Within G0W0 with the Bethe-Salpeter equation (from r²SCAN), RbPb(CO3)F (P-6m2) is found to have an energy of the lowest-lying direct excitonic state at the G₀W₀+BSE level of 5.26 eV and a theoretical exciton binding energy included in the optical gap of 0.90 eV. Experimentally, LiNbO3 (R3c) has a density of 4.635 g/cm³ (single crystal, near-stoichiometric composition). Within r2SCAN, LiNbO3 (No. 33) is found to have a density of 4.60 g/cm³, an energy relative to the most stable decomposition products of 31 meV/atom and a cohesive energy Ec of 6.07 eV/atom. In experiments on SnTa3 (Pm-3n), the volume is 18.36 Å³/atom (diffraction). Within r2SCAN, A15 SnTa3 is found to have a volume per atom of 18.5 Å³/atom. ReAl3B8 (R-3m) was studied in r2SCAN, where its total magnetic moment per atom equals 0.00 μ_B/atom. Within r²SCAN+D4, BiSSbSe2 (No. 156) is found to have a static dielectric constant ε0 of 113.9. In experiments on S2Si (Ibam), the formation enthalpy is -250 kJ/mol, or -0.88 eV/atom (298 K, thermochemical tables). S2Si (No. 14) was studied in vdW-DF-cx, where its enthalpy of formation equals -0.67 eV/atom. Within PBEsol, Cu2Ga2La (No. 139) is found to have an enthalpy of formation of -0.44 eV/atom. Within rev-vdW-DF2, HS2Ta (No. 194) is found to have a volume per atom of 15.2 Å³/atom. AsSiTa (No. 129) was studied in r²SCAN with spin-orbit coupling, where its r2SCAN+SOC band gap equals 0.00 eV and its topological bandgap Eg from r2SCAN equals 0.00 eV. CsHSb2Ti2 (No. 123) was studied in PBEsol, where its ρ(300 K) equals 27.1 μΩ cm. Ga2Mg2O5 (No. 12) was studied in r2SCAN, where its total magnetic moment per atom equals 0.00 μ_B/atom. Within r²SCAN+rVV10, AlBNa2S4 (No. 5) is found to have a frequency of the lowest Γ-point optical mode of 82 1/cm, an ω_max(Γ) with LO–TO splitting of 667 1/cm and an average frequency of the IR-active modes of 114 1/cm. Within r²SCAN+rVV10, Cs2PSbSi (No. 2) is found to have a volume per atom of 36.2 Å³/atom. Within r²SCAN+rVV10, Ba2PdTe (No. 166) is found to have a theoretical VBM–CBM gap of 0.93 eV. AsCsO4Pb (No. 5) was studied in r2SCAN, where its total magnetic moment per atom equals 0.00 μ_B/atom. MgS4Sc2 (No. 164) was studied in r2SCAN, where its total magnetic moment per atom equals 0.00 μ_B/atom. Experimentally, SSn (orthorhombic) has a refractive index of 3.6 (single crystal, infrared, extrapolated to zero wavelength, excluding lattice and free-carrier parts, infrared reflection). Within r²SCAN, of the electrons alone, at long wavelengths, SSn (No. 186) is found to have a Δn of 0.982 and a refractive index n of 3.350. Co2CuGa2Ge (Cmmm) was studied in r2SCAN, where its enthalpy of formation equals -0.09 eV/atom. Within r2SCAN, NRe3 (No. 187) is found to have a volume per atom of 12.2 Å³/atom. Within PBEsol, Pb2PdZr6 (No. 189) is found to have a theoretical VBM–CBM gap of 0.00 eV. AgS2Sc (No. 152) (ISPIN = 1) was studied in r2SCAN, where its enthalpy of formation equals -1.43 eV/atom. Within PBEsol with the coupling to phonons, BaAu (Pnma) is found to have a Sommerfeld coefficient of 4.14 mJ/(mol K²). Within r2SCAN, P3TeZr4 (No. 194) is found to have a photon-energy span of the hyperbolic band of 0.00 eV, a CIELAB chroma of 18, a color coordinate L* of 79, a redness (a*) of 0.00, a b* of 18 and a minimum plasma energy over polarizations of 2.52 eV. Ge2HfMoRh2 (No. 11) was studied in r2SCAN, where its current spin polarization P (majority minus minority) equals 9 %, its smallest unscreened plasma frequency for any polarisation direction equals 2.03 eV, its largest principal plasma frequency equals 2.44 eV, its ρ × λ equals 25.6 10⁻¹⁶ Ω m², its resistivity–mean free path product along the most favorable axis equals 22.7 10⁻¹⁶ Ω m² and its worst-axis ρλ product equals 31.6 10⁻¹⁶ Ω m². BaTl5 (No. 191) was studied in PBEsol, where its volume per atom equals 32.3 Å³/atom. Within r2SCAN, In4MgNa2 (No. 166) is found to have an enthalpy of formation of -0.11 eV/atom. CsO10Pb2Ta3 (No. 38) (gap: HSE06, wavelength: 589, thickness: 500) was studied in an independent-particle absorption spectrum (r²SCAN, shifted to HSE06's gap), where its theoretical absorption onset relative to the band gap equals 1.37 eV, its difference in optical absorption threshold between polarizations equals 0.25 eV, its optical absorption coefficient α at 589 nm equals 0.00 per μm, its theoretical maximum solar cell efficiency for a film 500 nm thick equals 0.0 %, its 589 nm refractive index equals 2.18 and its Δn(589 nm) equals 0.022. Within r²SCAN+rVV10, LaSe2Tl (No. 194) is found to have a volume per atom of 31.8 Å³/atom. Br2NbSe2 (No. 12) was studied in optB86b-vdW, where its enthalpy of formation equals -0.78 eV/atom. Experiment gives MgSe (rock salt, Fm-3m) a refractive index of 2.44 (at 589 nm). Within r²SCAN, of the electrons alone, at long wavelengths, zincblende MgSe is found to have a Δn of 0.000 and a refractive index n of 2.059. AlAs2K (No. 138) was studied in r²SCAN+rVV10, where its electric field gradient Vzz at the As site equals 27.65 10²¹ V/m², its ηQ(As) equals 0.21, its ν_NQR(⁷⁵As) equals 104.75 MHz and its arsenic-75 nuclear quadrupole coupling equals 207.93 MHz. Within r2SCAN, BF4Rb (No. 198) (ISPIN = 1) is found to have a density of 2.83 g/cm³ and a cohesive energy Ec of 4.97 eV/atom.